Computed values

crystal, symmetry, system, lab value, functional, remark, result
TiGeSi, C2/c, -, -, DFT-r2SCAN, -, shear modulus 106 GPa; Young's modulus 251 GPa
B₂O₃, Pbcn, "temperature: 300, bands: hse06, carriers: electrons, doping: 19", -, phonons at Γ and the response to a field (r2SCAN), -, "static permittivity, as AMSET was given it 6.4; polar phonon's effective energy 136 meV"
Hf₆Sc₈ZnN₁₅, C2/m, -, -, DFT-r2SCAN, -, shear modulus 169 GPa; Young's modulus 407 GPa
BiMg30O32, P4/mmm, -, -, DFT-r2SCAN, the magnetic order is undecided, largest atomic moment 0.21 μB; magnetisation 0.02 T; lead of parallel spins over the best other order 0.0 meV per magnetic atom
Ti₂GaLiO₆, Cm, -, -, DFT-r2SCAN, -, shear modulus 49 GPa; Young's modulus 133 GPa
CuBS₂, I4̄2d, -, "band gap = 3.61 eV (powder, UV-Vis diffuse reflectance)", DFT-HSE06, -, theoretical least direct gap 2.76 eV
Co₃NiO₇, P1̄, -, -, DFT-r2SCAN, -, largest atomic moment 0.83 μB; magnetisation 0.12 T; size of the spin polarisation at Fermi level 100 %; lead of parallel spins over the best other order -91 meV per magnetic atom
MnFeNi2B3, Pnma, -, -, DFT-r2SCAN, -, largest atomic moment 2.41 μB; magnetisation 0.89 T; size of the spin polarisation at Fermi level 42 %; lead of parallel spins over the best other order 6.8 meV per magnetic atom
WSc₂B₆, P6₃/mmc, (101̄1) surface, -, DFT-r2SCAN, -, work function 3.61 eV
LaScSiO, P4/nmm, -, -, DFT-HSE06, -, theoretical band gap 0.52 eV
Bi₂TlNa, P3̄m1, -, -, r2SCAN+rVV10, -, density 8.07 g/cm³; energy above competing phases 115 meV/atom; cohesive energy 2.23 eV/atom; states at Fermi level 0.172 per eV per atom
Zn2GeS4, I-4, -, -, "r2SCAN, static, by perturbation theory", -, powder-averaged static d 15.40 pm/V; largest static d for like polarisations 21.04 pm/V